Computed values

* TiSc2SiO7 (Cm, No. 8), (001)-plane biaxial strain: -1.2%: PBE strain energy E_s 2.759 meV atom⁻¹, mean in-plane stress (negative in compression) -2.744 GPa
* 2H-tungsten(IV) selenide, (0001) plane strained biaxially by -3.6%, remaining dimensions unchanged: PBE+D3(BJ) (remark: without LO-TO splitting) highest-frequency Γ mode without LO–TO splitting 315 1/cm [measured: unstrained WSe2 (P63/mmc): highest zone-centre phonon 310 cm⁻¹ (resonant Raman scattering)]